- monoclinic Mn3FeV2F12 (space group P2, monoclinic), transition: Curie: r2SCAN+U fit to orders, Monte Carlo Curie point from a fit to magnetic orderings 35 K
- monoclinic lanthanum nickel manganite: r2SCAN+U fit to orders, Monte Carlo Curie point from a fit to magnetic orderings 271 K [experiment: Curie temperature = 288 K (roughly, by SQUID magnetometry, on a single crystal)]
- KSbO3-type Bi3Mn3O11, transition: Curie: r2SCAN+U fit to orders, Monte Carlo Curie point from a fit to magnetic orderings 406 K
- cubic LaMn3V4O12 (space group Im-3, cubic): r2SCAN+U fit to orders, Monte Carlo Curie point from a fit to magnetic orderings 312 K
- Ba3MgMn6Cu2As6Te2 (space group Imm2), transition: Curie: r2SCAN fit to orders, Monte Carlo Curie point from a fit to magnetic orderings 314 K
- monoclinic iron orthotitanate (Fe2TiO4) (space group C2/m, monoclinic), transition: Curie: r2SCAN+U fit to orders, Monte Carlo Curie point from a fit to magnetic orderings 42 K [experiment: Fe2TiO4 (spinel, Fd-3m): Curie temperature = 142 K]